First-principles data

Calculations on tetragonal AgYLaCa [P4mm] with GAM (remark: doubtful: it includes the strain energy of another functional's geometry) yield an enthalpy of formation of 0.00 eV per atom. With HSE06, we obtain for tetragonal SnCaN2 [I-42d] a calculated maximum bandgap in the neighbourhood of the Fermi energy of 2.339 eV and a calculated gap between the highest occupied and lowest unoccupied levels of 2.339 eV. In experiments on SnCaN2 (R-3m), the band gap is 2.3 eV (UV-vis diffuse reflectance).